| Formula | Space group | Case | Functional | Remark | Result | measured |
|---|---|---|---|---|---|---|
| CaScPt4 | F-43m | - | r2SCAN | - | near-Fermi-level density of states (DOS, window half-width ≈ 0.4 eV) 0.640 states/eV per atom | - |
| Pt₃In₇ | No. 229 | V_In⁰ defect (7-fold site), supercell size: 40 atoms, chemical potential limit: In-rich | PET-MAD-S 1.6 (machine-learned potential) | - | defect formation energy 1.55 eV | - |
| In | I4/mmm | Pb substituting for In, 1 in 27 | r2SCAN | - | a-axis lattice constant 3.359 Å; cell length c 4.676 Å; ⟨dNN⟩ (dopant site, 12-fold coordination) 3.371 Å; change in cell volume per atom 0.692 % | - |
| HfSn3S8 | - | sheet | r2SCAN | - | electron affinity (EA) 5.77 eV | - |
| SiGe₃O₈ | No. 1 | - | PBEsol+D3 | - | computed electronic band gap 3.92 eV | - |
| tantalum(V) oxide (Ta₂O₅) | No. 65 | (010) surface plane, d_slab = 19.4 Å | r2SCAN+rVV10 | - | valence band maximum below the vacuum level 5.85 eV | - |
| 3C-aluminium nitride | - | (110) surface plane, d_slab = 4.6 Å | r2SCAN | - | valence band maximum below the vacuum level 5.32 eV | AlN (P63mc): ionisation energy = 9.5 eV (air-exposed epitaxial film, unchanged after sputter and anneal, synchrotron ARUPS) |
| B2 MgRh | - | (110) surface plane, d_slab = 6.5 Å | PBE | - | near-Fermi-level density of states (DOS, window half-width ≈ 0.2 eV) 0.995 states/eV per atom | - |
| tetragonal SrTiO3 | I4/mcm | - | SevenNet-0 (machine-learned potential) | - | V/N 12.3 Å³ per atom | volume = 11.84 Å³/atom (diffraction) |
| SnGe₆C | No. 156 | In_Sn defect, site fraction 1/4 | PBEsol | - | a-axis lattice constant 3.878 Å; cell length c 12.94 Å; ⟨dNN⟩ (dopant site, 3-fold coordination) 2.356 Å; change in cell volume per atom -0.191 % | - |
| MnFe2Co2 | Immm | (001) surface, 12.3 Å film | PBEsol | doubtful | magnetization M 0.94 μB per atom | - |
| cadmium tin diarsenide (CdSnAs₂) | No. 166 | - | PBEsol | - | a-axis lattice constant 3.983 Å; cell length c 19.39 Å | - |